DFT results

* CuMnO2 in P-1, #2, ε_[100] = -1%, uniaxial: r2SCAN average volume per atom 11.4 Å³/atom; vs experiment: unstrained CuMnO2 (C2/m): volume 11.38 Å³/atom (diffraction)
* TiTa2CrN4 in R3m: HSE06 (remark: doubtful) average volume per atom 9.9 Å³/atom
* MgAuCl3 in R-3, #148: PBEsol average volume per atom 22.3 Å³/atom
* CaH4O2Br2 in C2/m: MACE-MPA-0 (machine-learned potential) average volume per atom 19.2 Å³/atom